Simulation summary

formula	symmetry	measured	theory	remark	result
zirconium monobromide	R-3m	-	RPBE//rev-vdW-DF2	not checked against measurements	ΔEf (from solid Zr and Br₂ gas) -0.96 eV per atom
zirconium triiodide	P6_3/mcm	-	RPBE//rev-vdW-DF2	not checked against measurements; has imaginary modes	ΔEf (from solid Zr and I₂ gas) -0.96 eV per atom
gamma-Nb4N3	I4/mmm	-	RPBE//rev-vdW-DF2	not checked against measurements	ΔEf -0.84 eV per atom
molybdenum pentachloride	P-1	MoCl5 (C2/m): formation enthalpy -126 kcal/mol (298 K)	rev-vdW-DF2	not checked against measurements; has imaginary modes; open d shells are described poorly without a U	ΔEf -0.99 eV per atom
Cu3Al	Pmmn	Cu3Al (phase not stated): formation enthalpy -16.8 kcal/mol, or -0.182 eV/atom (298 K)	optB88-vdW//rev-vdW-DF2	-	ΔEf -0.18 eV per atom
Ta6 Zn7	R-3m	-	rev-vdW-DF2	not checked against measurements	ΔEf -0.09 eV per atom
N6 Nb5	P6_3/mcm	-	rev-vdW-DF2	not checked against measurements	ΔEf -1.26 eV per atom
WN	Pm-3m	WN (phase not stated): formation enthalpy -24 kJ/mol	RPBE on r²SCAN geometries	-	ΔEf -0.24 eV per atom
CdI2-type cobalt dioxide	-	-	r²SCAN+rVV10//rev-vdW-DF2	not checked against measurements; has imaginary modes; open d shells are described poorly without a U	ΔEf -1.06 eV per atom
rhodium pentafluoride	P2_1/c	-	RPBE//rev-vdW-DF2	not checked against measurements; open d shells are described poorly without a U	ΔEf -1.28 eV per atom
ruthenium aluminide	Pm-3m	formation enthalpy -124.1 kJ/mol (powder, direct synthesis calorimetry)	optB86b-vdW on r²SCAN geometries	-	ΔEf -0.63 eV per atom
MoP	P-6m2	-	r²SCAN	-	ΔEf -0.71 eV per atom
CrB-type scandium monosilicide	Cmcm	-	optB88-vdW//rev-vdW-DF2	-	ΔEf -0.82 eV per atom
NiAl	Pm-3m	formation enthalpy -120 kJ/mol (B2)	r²SCAN+rVV10 on rescaled r²SCAN geometries	-	ΔEf -0.69 eV per atom
L12 Zr3Al	-	-	r²SCAN+rVV10//rev-vdW-DF2	-	ΔEf -0.33 eV per atom
Al1 Pd5	Pnma	-	rev-vdW-DF2	counts from a falsely ferromagnetic state of an element	ΔEf -0.46 eV per atom
Br4 Mo1 O1	P-1	-	optB88-vdW//rev-vdW-DF2	not checked against measurements; has imaginary modes	ΔEf (from solid Mo and O₂ gas and Br₂ gas) -1.10 eV per atom
TiP-type hafnium phosphide	-	-	RPBE//rev-vdW-DF2	not checked against measurements	ΔEf (from solid Hf and black phosphorus) -1.28 eV per atom
scandium bromide	R-3	-	r²SCAN+rVV10//rev-vdW-DF2	not checked against measurements; has imaginary modes; counts from a magnetic state of an element, which rev-vdW-DF2 finds nonmagnetic	ΔEf (from solid Sc and Br₂ gas) -2.19 eV per atom
CdCl2-type nickel chloride	-	formation enthalpy -73 kcal/mol (298 K)	optB88-vdW//rev-vdW-DF2	not checked against measurements; open d shells are described poorly without a U	ΔEf -0.86 eV per atom
CdI2-type vanadium diiodide	-	-	optB88-vdW//rev-vdW-DF2	not checked against measurements; open d shells are described poorly without a U	ΔEf (from solid V and I₂ gas) -0.83 eV per atom
divanadium carbide	Pbcn	V2C (phase not stated): formation enthalpy -147.28 kJ/mol (298 K)	optB88-vdW//rev-vdW-DF2	not checked against measurements	ΔEf -0.51 eV per atom
Zr5Al3	I4/mcm	formation enthalpy -384 kJ/mol (Knudsen effusion)	optB88-vdW//rev-vdW-DF2	-	ΔEf -0.38 eV per atom
rocksalt zirconium carbide	Fm-3m	formation enthalpy -197 kJ/mol (cubic)	rev-vdW-DF2	not checked against measurements	ΔEf -0.95 eV per atom
beta-ZrSi	Cmcm	ZrSi (FeB type, Pnma): formation enthalpy -37 kcal/mol, or -0.802 eV/atom (298 K)	optB88-vdW//rev-vdW-DF2	-	ΔEf -0.86 eV per atom
triclinic ruthenium tetraphosphide	-	-	optB88-vdW//rev-vdW-DF2	not checked against measurements	ΔEf (from solid Ru and black phosphorus) -0.45 eV per atom
Al3 Ru2	I4/mmm	-	rev-vdW-DF2	-	ΔEf -0.67 eV per atom
TaN	P-62m	TaN (phase not stated): formation enthalpy -1.26 eV/atom (298 K)	RPBE//rev-vdW-DF2	not checked against measurements	ΔEf -0.98 eV per atom
tungsten carbide	P-6m2	-	RPBE on r²SCAN geometries	-	ΔEf (against diamond) -0.20 eV per atom
Mo2N	I41/amd	formation enthalpy -81.89 kJ/mol (powder, 298 K, combustion calorimetry)	rev-vdW-DF2	not checked against measurements; has imaginary modes	ΔEf -0.38 eV per atom
MnP-type nickel monosilicide	-	formation enthalpy -86.3 kJ/mol	optB88-vdW//rev-vdW-DF2 in VASP	-	ΔEf -0.42 eV per atom
Rh2O3	Pbcn	Rh2O3 (phase not stated): formation enthalpy -91.5 kcal/mol (298 K)	RPBE//rev-vdW-DF2	not checked against measurements	ΔEf -0.49 eV per atom